crystal & symmetry & system & functional & remark & result & observed \\
\hline
CsZnAs & P4/nmm, no. 129 & - & r2SCAN & - & volumetric mass density 5.244 g/cm³; mean NN distance 2.915 angstrom; a-axis length 4.404 angstrom; unit-cell edge length c 8.923 angstrom; average Zn-site bond length (4 nearest neighbors) 2.614 angstrom & - \\
perovskite KZnF3 & - & at 20 GPa & optB88-vdW & - & calculated energy gap 4.39 eV & - \\
cubic BN & - & +1.6% biaxial strain in the (110) plane & PBEsol & - & V/N 6.0 Å3/atom & unstrained BN (F-43m): volume = 5.91 Å³/atom (diffraction) \\
Pb5HgTe6 & C2/m, no. 12 & - & r2SCAN & without LO-TO splitting & highest phonon wavenumber at q = 0 (without LO–TO splitting) 110 cm-1 & - \\